Simulation summary

compound	symmetry	system	experiment	method	remark	result
BaMo2O3(PO4)(P2O7)	Cc	-	-	r²SCAN+U and HSE06	-	frequency of the most intense IR-active phonon 1019 cm-1; intensity of the strongest IR band 3519 km/mol; IR intensity summed over all modes 23801 km/mol; highest infrared-active longitudinal optical mode frequency 1227 cm-1
Pb6MoO6(BO3)2	Cmcm	-	-	r²SCAN+rVV10	without LO-TO splitting	highest optical phonon frequency at Γ 1309 cm-1
As2S3	Pnma	-	As2S3 (monoclinic alpha (orpiment), P21/c): band gap 2.7 eV (optical absorption)	r²SCAN+rVV10	-	computed band gap Eg 1.3 eV
SrCaF4	P4/mmm	-	-	r2SCAN	-	mean on-site force constant Φii of Sr 154 N/m; mean on-site force constant Φii of Ca 119 N/m; mean on-site force constant Φii of F 82 N/m
tetragonal MoBaO4	-	mobile electrons	-	HSE06 + spin-orbit coupling	-	Seebeck coefficient (1e+18 cm⁻³ doping, 900 K) -835 μV K⁻¹; Seebeck coefficient (1e+19 cm⁻³ doping, 900 K) -637 μV K⁻¹; Seebeck coefficient (1e+20 cm⁻³ doping, 900 K) -439 μV K⁻¹; Seebeck coefficient (1e+21 cm⁻³ doping, 900 K) -242 μV K⁻¹
CuPt-ordered AlGaAs2	-	mobile electrons	-	r²SCAN + spin-orbit coupling	-	maximum power factor divided by relaxation time at 300 K 11 ×10¹⁰ W/(m K² s); maximum power factor divided by relaxation time at 600 K 43 ×10¹⁰ W/(m K² s); maximum power factor divided by relaxation time at 900 K 87 ×10¹⁰ W/(m K² s)
TaTiNiO6	#102	-	-	r²SCAN+U and HSE06	signs depend on the cell's orientation	piezoelectric matrix element e15 (stress-charge form) 0.10 C m⁻²; piezoelectric matrix element e31 (stress-charge form) -0.08 C m⁻²; piezoelectric matrix element e33 (stress-charge form) 0.13 C m⁻²
cubic perovskite URbO3	-	at a temperature of 600 K	-	r²SCAN+U	-	frequency at which the normalised accumulated lattice thermal conductivity reaches 50% 101 cm-1; frequency at which the normalised accumulated lattice thermal conductivity reaches 90% 318 cm-1
CsXeF7	#198	-	-	r2SCAN	-	heat capacity per unit mass at constant volume and 298 K 0.488 J g⁻¹ K⁻¹
TeSe2	R-3m	-	-	r²SCAN + spin-orbit coupling	The undoped crystal's own electrons and holes change the coefficient by 10 μV/K or more up to 10¹⁹ per cm³ at 300 K, up to 10²⁰ at 600 K and up to 10²⁰ at 900 K, and the second set's often at heavier doping and lower temperature too. Those values, of which some even have their sign reversed, hang on the gap, and on giving electrons and holes the same relaxation time. r2SCAN usually makes a gap too narrow. HSE06 gives these bands a gap of 0.32 eV	intrinsic Seebeck coefficient at 300 K -115 μV K⁻¹; intrinsic Seebeck coefficient at 600 K -53 μV K⁻¹; intrinsic Seebeck coefficient at 900 K -30 μV K⁻¹
GaBaON	#29	-	-	r2SCAN	-	frequency of the most intense IR-active phonon 608 cm-1; intensity of the strongest IR band 597 km/mol; IR intensity summed over all modes 3246 km/mol; highest infrared-active longitudinal optical mode frequency 747 cm-1
Ag3Pr2CsTe5	#63	at a temperature of 300 K	-	r²SCAN+rVV10	-	lattice thermal conductivity 0.74 W m-1 K-1; phonon thermal conductivity of the isotopically pure crystal 0.74 W m-1 K-1; lattice thermal conductivity including grain-boundary scattering (100 nm grains) 0.58 W m-1 K-1; lattice thermal diffusivity 0.59 mm²/s; constant-volume volumetric heat capacity ρc_v 1.26 MJ/(m³ K); heat-capacity-weighted anharmonic phonon linewidth as a percentage of frequency 5.7